compound; symmetry; lab value; method; remark; result
Ca5N2SeS; Cm, #8; -; SevenNet-0+D3(BJ) (machine-learned potential); -; "Hill-averaged shear modulus GH 29.91 GPa; E_Hill 77.04 GPa; Poisson's ratio from the Hill-averaged bulk and shear moduli 0.288; polycrystalline longitudinal sound velocity 5.786 km/s; S-wave velocity of the polycrystalline material 3.159 km/s; Debye temperature from elastic constants 380.8 K"
Pb2Hg3SSe4; R3m, #160; -; MACE-MPA-0 (machine-learned potential); -; "Hill-averaged shear modulus GH 10.90 GPa; E_Hill 29.66 GPa; elastic constant C11 54.96 GPa; elastic constant C12 26.45 GPa; elastic constant C13 25.14 GPa; elastic constant C33 54.27 GPa"
AlMoCo10; R-3; -; SevenNet-l3i5 (machine-learned potential); -; "Hill-averaged shear modulus GH 67.19 GPa; E_Hill 181.6 GPa; elastic constant C11 310.3 GPa; elastic constant C12 187.5 GPa; elastic constant C13 127.7 GPa; elastic constant C33 330.8 GPa"
CdHg5S2Te4; P3m1, #156; -; SG4; -; "Hill-averaged shear modulus GH 13.43 GPa; E_Hill 36.60 GPa; elastic constant C11 66.23 GPa; elastic constant C12 34.30 GPa; elastic constant C13 30.92 GPa; elastic constant C33 74.42 GPa"
HgAsSb; P3m1, #156; -; r²SCAN; doubtful: it relaxed to a cell whose proportions differ from the given one's by over 8%; "Hill-averaged shear modulus GH 10.58 GPa; E_Hill 27.20 GPa; elastic constant C11 67.08 GPa; elastic constant C12 13.41 GPa; elastic constant C13 17.16 GPa; elastic constant C33 15.29 GPa"
intermetallic Cu3Co4Ni5; Pmm2, #25; -; PET-OMat-S (machine-learned potential); -; "Hill-averaged shear modulus GH 76.36 GPa; E_Hill 201.4 GPa; Poisson's ratio from the Hill-averaged bulk and shear moduli 0.319; polycrystalline longitudinal sound velocity 5.642 km/s; S-wave velocity of the polycrystalline material 2.912 km/s; Debye temperature from elastic constants 435.6 K"
intermetallic W2CoPt; Pmmm, #47; -; MACE-MPA-0 (machine-learned potential); -; "Hill-averaged shear modulus GH 140.4 GPa; E_Hill 364.7 GPa; Poisson's ratio from the Hill-averaged bulk and shear moduli 0.299; polycrystalline longitudinal sound velocity 5.219 km/s; S-wave velocity of the polycrystalline material 2.796 km/s; Debye temperature from elastic constants 382.4 K"
lead tin cadmium sulfide (Pb3SnCd2S6); P-3m1, #164; -; MACE-MPA-0 (machine-learned potential); -; "Hill-averaged shear modulus GH 18.95 GPa; E_Hill 51.28 GPa; elastic constant C11 77.53 GPa; elastic constant C12 48.40 GPa; elastic constant C13 46.95 GPa; elastic constant C33 84.27 GPa"
Sn5SSe9; P3m1, #156; -; rVV10; -; "Hill-averaged shear modulus GH 17.02 GPa; E_Hill 43.94 GPa; elastic constant C11 93.50 GPa; elastic constant C12 28.50 GPa; elastic constant C13 20.74 GPa"
aluminum niobium carbide (Al4NbC5); I4/m, #87; -; SevenNet-l3i5 (machine-learned potential); -; "Hill-averaged shear modulus GH 77.42 GPa; E_Hill 206.8 GPa; elastic constant C11 298.3 GPa; elastic constant C12 150.4 GPa; elastic constant C13 165.6 GPa; elastic constant C33 329.1 GPa"
Sc2AsSbO8; Cmmm, #65; -; SevenNet-0 (machine-learned potential); -; "Hill-averaged shear modulus GH 91.42 GPa; E_Hill 233.3 GPa; Poisson's ratio from the Hill-averaged bulk and shear moduli 0.276; polycrystalline longitudinal sound velocity 7.718 km/s; S-wave velocity of the polycrystalline material 4.293 km/s; Debye temperature from elastic constants 629.4 K"
Zn3HgSe2Te2; Amm2, #38; -; Stillinger-Weber (force field); -; "Hill-averaged shear modulus GH 25.54 GPa; E_Hill 67.52 GPa; Poisson's ratio from the Hill-averaged bulk and shear moduli 0.322; polycrystalline longitudinal sound velocity 3.938 km/s; S-wave velocity of the polycrystalline material 2.018 km/s; Debye temperature from elastic constants 224.9 K"
Hf2Pt2GaBi; P-4m2; -; PET-OMat-S+D3(BJ) (machine-learned potential); -; "Hill-averaged shear modulus GH 58.30 GPa; E_Hill 154.7 GPa; elastic constant C11 231.0 GPa; elastic constant C12 99.23 GPa; elastic constant C13 115.2 GPa; elastic constant C33 217.9 GPa"
In4GaPAs4; Imm2, #44; -; GGA-PBEsol; -; "Hill-averaged shear modulus GH 29.80 GPa; E_Hill 76.62 GPa; Poisson's ratio from the Hill-averaged bulk and shear moduli 0.286; empirically predicted hardness HV 4.500 GPa; polycrystalline longitudinal sound velocity 4.290 km/s; S-wave velocity of the polycrystalline material 2.350 km/s"
intermetallic ScNbMnFe; P4_2/mmc, #131; -; PET-OMat-S (machine-learned potential); -; "Hill-averaged shear modulus GH 60.99 GPa; E_Hill 161.8 GPa; elastic constant C11 234.5 GPa; elastic constant C12 129.0 GPa; elastic constant C13 99.60 GPa; elastic constant C33 269.9 GPa"
intermetallic FeNiAl2; P4/mmm, #123; -; SevenNet-0 (machine-learned potential); -; "Hill-averaged shear modulus GH 74.18 GPa; E_Hill 200.0 GPa; elastic constant C11 267.0 GPa; elastic constant C12 186.8 GPa; elastic constant C13 192.6 GPa; elastic constant C33 300.5 GPa"
Ga2B3N5; Cm, #8; -; PET-MAD-S 1.6 (machine-learned potential); -; "Hill-averaged shear modulus GH 203.9 GPa; E_Hill 495.1 GPa; Poisson's ratio from the Hill-averaged bulk and shear moduli 0.214; empirically predicted hardness HV 30.78 GPa; polycrystalline longitudinal sound velocity 10.44 km/s; S-wave velocity of the polycrystalline material 6.298 km/s"
Cu; Fm-3m; shear modulus 47 GPa (298 K), Young's modulus 124 GPa (fcc), C11 169 GPa, C12 121 GPa (single crystal, 300 K), C44 75.3 GPa (fcc), Poisson's ratio 0.343 (annealed); GFN1-xTB (tight binding); -; "Hill-averaged shear modulus GH 16.70 GPa; E_Hill 46.51 GPa; elastic constant C11 85.61 GPa; elastic constant C12 65.52 GPa; elastic constant C44 23.47 GPa; Poisson's ratio from the Hill-averaged bulk and shear moduli 0.393"
LaZnGa; Imma; -; PET-OMat-S (machine-learned potential); -; "Hill-averaged shear modulus GH 30.46 GPa; E_Hill 77.81 GPa; total energy with respect to the Imm2 structure 76.60 meV per atom; Poisson's ratio from the Hill-averaged bulk and shear moduli 0.277; polycrystalline longitudinal sound velocity 3.753 km/s; S-wave velocity of the polycrystalline material 2.084 km/s"
intermetallic Nb2Mo5; C2/m, #12; -; PET-OMAD-S (machine-learned potential); -; "Hill-averaged shear modulus GH 79.99 GPa; E_Hill 215.0 GPa; Poisson's ratio from the Hill-averaged bulk and shear moduli 0.344; polycrystalline longitudinal sound velocity 5.813 km/s; S-wave velocity of the polycrystalline material 2.837 km/s; Debye temperature from elastic constants 377.4 K"
intermetallic TaRhCu2Ni2; Imm2, #44; -; PET-OMat-S (machine-learned potential); -; "Hill-averaged shear modulus GH 86.36 GPa; E_Hill 228.3 GPa; Poisson's ratio from the Hill-averaged bulk and shear moduli 0.322; polycrystalline longitudinal sound velocity 5.307 km/s; S-wave velocity of the polycrystalline material 2.721 km/s; Debye temperature from elastic constants 390.6 K"
TiVCSi; P-3m1, #164; -; PET-OMAD-S (machine-learned potential); -; "Hill-averaged shear modulus GH 125.3 GPa; E_Hill 305.6 GPa; elastic constant C11 307.9 GPa; elastic constant C12 102.1 GPa; elastic constant C13 120.4 GPa; elastic constant C33 335.9 GPa"
HfAgSi2; P4/nmm; -; HISS; -; "Hill-averaged shear modulus GH 80.56 GPa; E_Hill 201.2 GPa; elastic constant C11 234.4 GPa; elastic constant C12 120.7 GPa; elastic constant C13 81.95 GPa; elastic constant C33 183.6 GPa"
intermetallic Mn5Co6Al; Cmmm, #65; -; SevenNet-l3i5 (machine-learned potential); -; "Hill-averaged shear modulus GH 62.63 GPa; E_Hill 145.7 GPa; Poisson's ratio from the Hill-averaged bulk and shear moduli 0.163; polycrystalline longitudinal sound velocity 4.477 km/s; S-wave velocity of the polycrystalline material 2.842 km/s; Debye temperature from elastic constants 409.9 K"